DFT results

ordered In0.5Al1.5NAs (No. 115)
functional: DFT (PBEsol)
calculated density: 4.724 g/cc
nearest-neighbor distance averaged over all atoms: 2.163 Å
unit-cell parameter a: 3.685 Å
c-axis length: 9.674 Å
average distance from the N site to its 4 nearest neighbors: 2.005 Å

chalcopyrite InAgTe2
functional: DFT-LDA
formation energy: -0.21 eV atom⁻¹
measured: formation enthalpy = -115.1 kJ/mol (powder, 298 K, solid-state EMF at 420-489 K)

Li (Im-3m)
functional: DFT (PBE)
bulk elastic modulus: 14 GPa
measured: bulk modulus = 12 GPa (bcc)

AlBNP (P3m1), -0.5% uniaxial strain along [11-20]
functional: rSCAN
harmonic mean of the directional hole effective masses: 0.374 m₀

CuBaSF (No. 129)
functional: DFT (PBEsol)
formation energy: -2.11 eV atom⁻¹

GaBAs2 (No. 115), +2.4% biaxial strain in (001), no Poisson relaxation
functional: DFT (r2SCAN)
nearest-neighbor distance averaged over all atoms: 2.255 Å
shortest Ga nearest-neighbour distance: 2.419 Å
maximum first-shell bond length around gallium: 2.419 Å

rock-salt BaO, at p = 6 GPa
functional: HSE06@PBE
calculated bandgap: 3.05 eV
measured: BaO (rocksalt, Fm-3m) at ambient pressure: band gap = 4.0 eV

L11 PtCu (R-3m), at 1.5 GPa
functional: MEAM (force field)
cell volume per atom: 13.7 Å^3/atom

Nb2W2CN (P4mm)
functional: DFT (r2SCAN)
ρph(300 K) in the ab plane: 19.31 μΩ·cm
phonon-limited resistivity along the c axis at 300 K: 39.55 μΩ·cm
λep: 0.556
electronic mean free path at T = 300 K: 7.090 nm

AlNb2C MAX phase (No. 194)
functional: DFT (PBE)
formation energy: -0.60 eV atom⁻¹

cubic Laves phase Pt2La
functional: DFT-LDA
DOS within ~0.2 eV of EF: 0.403 states/eV per atom

rutile SnO2, at p = 6 GPa
functional: GLLB-SC
harmonic mean of the directional hole effective masses: 1.536 m₀